First-principles data

r2SCAN+rVV10 gives TlSn2Br5 in I4/mcm a volume per atom of 30.6 Å^3/atom. HSEsol gives AgNaTe in Pnma a volume per atom of 24.5 Å^3/atom. r2SCAN+U gives V2NaO4 in Pmc21 a volume per atom of 10.1 Å^3/atom. Experiment gives V2NaO4 (C2/c) a volume of 11.58 Å³/atom (293 K, diffraction). HSE06+D3 gives ordered HfBr0.5Cl2.5 in Amm2 a volume per atom of 26.2 Å^3/atom. r2SCAN meta-GGA predicts that CuGaSe2 in P-4m2 has a volume per atom of 21.8 Å^3/atom. Experimentally, CuGaSe2 (I-42d) has a volume of 21.76 Å³/atom (293 K, diffraction). r2SCAN+D4 gives NbTeSe in Pmmn a volume per atom of 24.5 Å^3/atom. HSE06 hybrid DFT gives AuO2H in Pmn21 a volume per atom of 12.9 Å^3/atom. r2SCAN meta-GGA gives PtLaSb in P63mc a volume per atom of 25.5 Å^3/atom. r2SCAN+rVV10 predicts that MnPtRh2Se6 in R-3 has a volume per atom of 20.1 Å^3/atom. DFT (PBE) gives IrTa3B6 in Amm2 a volume per atom of 9.9 Å^3/atom. r2SCAN meta-GGA gives AlB3O3N(BO3) in P-6 a volume per atom of 10.2 Å^3/atom. DFT (PBE) predicts that ScAgP2S6 in P-31c has a volume per atom of 25.2 Å^3/atom. As measured, it has a volume of 21.28 Å³/atom (diffraction). DFT (PBE) gives Rh2UTh in F-43m a volume per atom of 18.9 Å^3/atom. r2SCAN meta-GGA predicts that NiU2P2 in P63/mmc has a volume per atom of 19.2 Å^3/atom. r2SCAN meta-GGA gives RhCaSr2O6 in P21/c a volume per atom of 13.7 Å^3/atom. DFT (PBEsol) predicts that ThNdGeP in I41md has a volume per atom of 25.8 Å^3/atom.